1. HgCd2S2Se (P3m1), (11-20) surface, 6.3 Å film: PBEsol surface energy per unit area 0.4 J/m^2
2. Cd4Zn2S3Se3 (P3m1), point defect Vac(Se)^× (next to 4 Cd), 36-atom simulation cell: PBEsol mean radial displacement of the defect's first coordination shell (positive outward) -0.532 Å, maximum host-atom displacement 0.562 Å
3. (010)-oriented ordered Zr0.5Ti0.5C surface (Pmmn), 9.0 Å slab: PBE calculated VBM–CBM gap 0.0 eV
4. Ag3Sn, (100)-oriented film, thickness t ≈ 7 Å: PBEsol work function 4.5 eV
5. β-carborundum, point defect B(Si), site fraction 1/16: PBE substitution energy E_sub 2.3 eV
6. Ni3RuPt2 (C2/m): MACE-MPA-0 (machine-learned potential) Voigt–Reuss–Hill shear modulus 103.1 GPa, VRH Young's modulus 269.2 GPa, VRH Poisson's ratio 0.305
7. Au2CuSn3 (P-3m1): PBEsol (remark: without LO-TO splitting) maximum zone-center phonon frequency (no LO-TO splitting) 214 cm⁻¹
8. (010)-oriented HfTiN surface (Cmmm), 11.2 Å slab: PBEsol work function 3.6 eV
9. (100)-oriented wurtzite-derived magnesium germanium nitride surface, 13.8 Å slab: r2SCAN+D3(BJ)-ATM calculated VBM–CBM gap 1.8 eV; vs lab value: MgGeN2 (Pna21): band gap = 4.28 eV (film, optical transmittance)
10. (101)-oriented TlSe-type thallium indium telluride surface (I4/mcm), 8.1 Å slab: LDA valence band maximum below the vacuum level 4.9 eV
11. Fe4MnPdPt2Ni8 (Fmm2): PBEsol magnetic moment 1.3 μB per atom
12. β-gallium(II) selenide (P6_3/mmc), point defect Sb(Se), site fraction 1/16: LDA calculated largest energy gap near the Fermi level 0.343 eV, calculated energy gap between occupied and unoccupied states 0.000 eV; vs lab value: undoped GaSe (P63/mmc): band gap = 2.0 eV
13. NiSi (Pmmn), (110) surface, 8.9 Å film: PW91 (remark: doubtful: it includes the strain energy of another functional's geometry) surface energy per unit area 0.9 J/m^2
14. SnSi3 (P3m1): LAK V/N 24 Å³ per atom
15. ordered Hg0.2Zn0.8S (R3m): Stillinger-Weber (force field) bulk modulus B 80 GPa
16. 3C-gallium(III) phosphide, point defect Vac(P)^×, 32-atom simulation cell: PBE+D3 calculated largest energy gap near the Fermi level 1.019 eV, calculated energy gap between occupied and unoccupied states 0.000 eV; vs lab value: GaP (F-43m): band gap = 2.25 eV (p-type)